formula	symmetry	system	method	remark	result	observed
intermetallic YCuAu$_{4}$	R3m	-	DFT-PBEsol	-	bulk modulus 143 GPa	-
Ta$_{2}$Mo$_{2}$CN$_{3}$	Pmm2	-	hybrid DFT (HSE06)	-	computed band gap 0.0 eV	-
quartz (silicon(IV) oxide)	P3$_{2}$21	-	DFT (r2SCAN)	doubtful: two programs disagree under PBEsol	Poisson's ratio (Hill average) 0.081	Poisson's ratio 0.084 (low quartz, 296 K)
intermetallic HfPt	Pmma	-	PET-OMat-S (machine-learned potential)	without LO-TO splitting	highest zone-center phonon frequency 142 cm⁻¹	-
magnesium zinc oxide (MgZnO$_{2}$)	Cmmm	-	DFT (LDA)	-	volume 12 Å³ per atom	-
AgGaSSe	I2$_{1}$2$_{1}$2$_{1}$	-	WC	-	computed band gap 0.8 eV	AgGaSSe (alloy, I-42d): band gap 2.33 eV (nanostructure, UV-vis absorption edge extrapolation)
BaLaZn2Si2	P-3m1	-	hybrid DFT (HSE06)	-	bulk modulus 60 GPa	-
zinc silicide (ZnSi)	P2$_{1}$/m	-	DFT (r2SCAN)	-	formation energy 0.2 eV per atom	-
RbSbO2	C2/c	-	revPBE0	-	computed band gap 4.0 eV	-
1T-HfSe2	P-3m1	-1.2% biaxial strain in the (0001) plane	r²SCAN+D3(BJ)	-	computed smallest direct gap 1.732 eV	unstrained HfSe2 (1T, P-3m1): smallest direct gap 2.02 eV (reflectivity)
NaLaSe2	P-3m1	-	evGW@r²SCAN	-	computed smallest direct gap 4.252 eV	-
Hf$_{2}$SnSSe$_{5}$	P3m1	-	r²SCAN+D3(BJ)	-	lattice constant a 3.754 Å; lattice constant c 18.54 Å; density 6.624 g/cm³; mean distance to the nearest neighbour 2.652 Å; shortest distance from Sn to its first shell of neighbours 2.691 Å; longest distance from Sn to its first shell of neighbours 2.691 Å	-
BaPbNb2N2O4	I4mm	-	hybrid DFT (HSE06)	doubtful: it includes the strain energy of another functional's geometry	energy of mixing from PbNbNO2 and BaNbNO2 in the I4cm structure -0.221 meV/atom	-
intermetallic Pd$_{2}$CuIn	P4/mmm	-	DFT-PBEsol	-	density of states within about 0.2 eV of the Fermi level 0.227 states/eV per atom; mean Fermi velocity 6.406 10⁵ m/s; shear modulus (Hill average) 65.65 GPa; Young's modulus (Hill average) 173.5 GPa; elastic constant C11 226.9 GPa; elastic constant C12 121.0 GPa	-
Na3GaP2O8	C2/m	-	DFT-PBEsol	without LO-TO splitting	highest zone-center phonon frequency 1156 cm⁻¹	-
intermetallic SrAg$_{5}$	P6/mmm	-	SCAN+rVV10	-	volume 21 Å³ per atom	volume 21.47 Å³/atom (diffraction)